Simulation summary

PET-OMat-S (machine-learned potential) predicts that delta′-NbN in P63/mmc has a ΔHf of -1.07 eV atom⁻¹. Measurements on NbN (phase not stated) find a formation enthalpy of -56.2 kcal/mol (298 K).

WC gives hafnium silicide (Hf₂Si) in No. 140 (remark: doubtful: it includes the strain energy of another functional's geometry) a ΔHf of -0.79 eV atom⁻¹. Experimentally, it has a formation enthalpy of -188.3 kJ/mol.

DFT (PBEsol) gives Mn substituting for Fe in B2 FeCo in Pm-3m (1 in 16) (remark: doubtful) a DOS near EF (about ±0.4 eV) of 0.709 states/eV per atom and an electron spin polarization in an energy window around EF of -49.71 %.

DFT (PBEsol) gives the (101) surface of Sm2O2Te in I4/mmm (3.8 Å film) a DOS near EF (about ±0.2 eV) of 3.189 states/eV per atom, an electron spin polarization in an energy window around EF of 96.62 % and a maximum atom-resolved spin moment of 5.141 μ_B.

DFT (PBEsol) gives the (100) surface of NbAs2 in C2/m (16.3 Å film) an electron work function of 4.71 eV.

DFT (PBEsol) gives an In₃PAsSb(112̄0) slab in No. 156 (8.7 Å thick film) a computed lowest direct band-gap energy E_dir of 0.893 eV.

DFT (PBEsol) gives a Cs₃BrI₂(100) slab in No. 65 (9.4 Å thick film) a ⟨dNN⟩ of 3.762 Å, a separation of the film's two opposite outermost atomic planes of 6.365 Å and a minimum interatomic distance of 3.704 Å.

PBE+D3 predicts that As₂Se₃ in No. 14 has a volume of 26.2 Å3/atom. When it is measured, the volume is 25.62 Å³/atom (diffraction).

DFT (PBEsol) gives intermetallic Ag₄Cu₄Zn₃Cd in No. 25 a ΔHf of 0.14 eV atom⁻¹.

PBE+D3(BJ) gives the (110) surface of cubic BAs in F-43m (5.1 Å film) an electron work function of 5.48 eV.

DFT (PBE) predicts that an isolated sheet of GeBiInTe₄ (in-plane strain εxx = εyy = +1%) has an a-axis lattice constant of 4.377 Å and a vertical height h between the lowest and highest atoms of 10.64 Å.

optB88-vdW predicts that Ga₈GeAs₇ in No. 42 (close dopant pair) has a computed E_gap (HOMO-LUMO) of 0.000 eV.

PBE+D3(BJ) gives rhodium platinum oxide (RhPtO₄) in No. 156 an a-axis lattice constant of 3.109 Å and a lattice parameter c of 8.528 Å.

r2SCAN+rVV10 predicts that an ordered Mg₀.₂Hg₀.₈Te(100) slab in No. 119 (9.2 Å thick film) has an electron affinity χ of 4.19 eV.

DFT (r2SCAN) gives thallium yttrium sulfide (TlYS₂) in No. 166 an a-axis lattice constant of 4.018 Å and a lattice parameter c of 22.49 Å. Measurements on it find a = 4.04, c = 22.47 Å (alpha-NaFeO2 type).

DFT (r2SCAN) gives an isolated sheet of SrBiS₂F a computed largest eigenvalue gap in the neighborhood of the Fermi level of 1.123 eV and a computed E_gap (HOMO-LUMO) of 1.123 eV.

DFT (PBE) predicts that titanium molybdenum nitride (TiMoN₂) in No. 164 has a DOS near EF (about ±0.2 eV) of 0.294 states/eV per atom and a mean magnitude of the group velocity on the Fermi surface of 3.544 10⁵ m/s.

DFT (PBEsol) gives intermetallic AgPd₃Zn₄ in No. 166 a theoretical density of 9.936 g cm⁻³, a ⟨dNN⟩ of 2.631 Å, an a-axis lattice constant of 5.684 Å, a lattice parameter c of 12.34 Å, a mean nearest-neighbour (NN) distance of silver for a coordination number of 12 of 2.736 Å and a mean nearest-neighbour (NN) distance of palladium for a coordination number of 12 of 2.736 Å.

DFT (PBE) predicts that ordered Na₀.₅Li₀.₅Cl in No. 123 has a volume of 20.5 Å3/atom.

HSE06@PBE gives a sheet of HfZrSn2S8 in Pm (2 layers) a computed VBM–CBM gap of 2.16 eV.

LAK predicts that Sr₂CdSi₂O₇ in No. 113 has a mh* (harmonic average over directions) of 2.598 m₀.

DFT (PBE) gives a theta-Al₂O₃(001) slab (5.5 Å thick film) an IP of 6.54 eV.

SevenNet-0+D3(BJ) (machine-learned potential) gives In2TaSbO8 in Cm a ΔHf of -1.89 eV atom⁻¹.

DFT (PBEsol) gives the (001) surface plane of titanium nitride (TiN) (4.2 Å thick film) a DOS near EF (about ±0.2 eV) of 0.552 states/eV per atom.